compound  symmetry  system  method  remark  volume [Å³ per atom]  experiment
HfTaW2Ge2  P4mm  -  PET-OMAD-S (machine-learned potential)  -  16.6  -
BaCaNH  P63mc  uniaxially strained by -1.2% along [0001]  r²SCAN  -  19.2  -
Ga7AlTeSe7  P3m1  uniaxially strained by +1% along [1-100]  HSE06+D3  -  26.0  -
RuIr8  I4/mmm  -  GFN1-xTB (tight binding)  -  15.1  -
Hf3TiO8  R-3m  at a pressure of 16 GPa  HSE06  -  9.7  -
CoPtZrSi2  F222  -  PET-OMat-S (machine-learned potential)  -  14.8  -
Ta2CrRu  Fm-3m  -  r²SCAN  -  15.2  -
Fe4CoNi3  P4mm  biaxial ε∥ = +3%, (100) plane  MACE-MPA-0 (machine-learned potential)  -  12.0  -
Bi2Ge3O9  P63/m  biaxial ε∥ = +0.5%, (0001) plane  PET-OMat-S+D3(BJ) (machine-learned potential)  -  15.2  unstrained Bi2Ge3O9 (P63/m): volume 14.86 Å³/atom (diffraction)
TaW4  I4/m  -  PET-OMat-S (machine-learned potential)  -  16.5  -
BiMoN3  Ama2  -  rSCAN  -  15.5  -
HfTiNbGe  P4mm  -  LDA  -  16.7  -
Cu2Au3Sb  Cmmm  -  HSE12s  -  17.0  -
NiRu4Al5  P3m1  -  GGA-PBEsol  -  13.7  -
C4H6O2  P21/c  -  r2SCAN+D4  doubtful: the cell isn't fully relaxed  8.4  volume 8.96 Å³/atom (180 K, diffraction)
Ir4SiGe  Pmn21  -  r²SCAN  -  13.9  -
C6H2B2Cl2O4  P-1  -  HSE06+D3  -  13.6  volume 13.04 Å³/atom (100 K, diffraction)
BaCaAl4O8  Pm  -1.5% biaxial strain in the (100) plane  GGA-PBEsol  -  11.0  -
CaGe2P2  R-3m  +1.6% biaxial strain in the (0001) plane  GGA-PBEsol  -  20.5  -
Mg2Cd5STe6  Cm  uniaxially strained by +1% along [010]  PET-OMAD-S (machine-learned potential)  -  32.5  -
Hf6Al2PN  C2/m  -  r²SCAN  -  18.2  -
MgWMn2B4  Pmmm  -  rev-vdW-DF2  -  9.7  -
Zn2SSe  P3m1  -  GGA-PBEsol  -  20.8  -
IrCo4Ni2  R3m  biaxial ε∥ = -2%, (0001) plane  PET-OMat-S (machine-learned potential)  -  11.3  -
dimorphite (As4S3)  Pnma  -  CHGNet 0.3.0+D3(BJ) (machine-learned potential)  doubtful: it relaxed to a cell whose proportions differ from the given one's by over 8%  21.2  volume 26.28 Å³/atom (diffraction)
Pb2Mg2SSe3  P4mm  -  GGA-PBEsol  -  24.0  -
B-tantalum pentoxide  -  uniaxially strained by +2.25% along [100]  TM  -  12.1  unstrained Ta2O5 (Pmmm): volume 12.73 Å³/atom (diffraction)
Co2Au5Si  Pbam  -  PET-OMat-S (machine-learned potential)  -  16.1  -
V3Ag  Pm-3m  at a pressure of 5 GPa  GGA-PBEsol  -  13.6  -
ZnN4H8Cl2  C2/m  -  r²SCAN  -  9.4  volume 9.44 Å³/atom (diffraction)
MgTiH6  R-3  -  GGA-PBEsol  -  8.1  -
FeCo2S4  C2/m  -  r²SCAN  doubtful: it relaxed to a cell whose proportions differ from the given one's by over 8%  14.8  -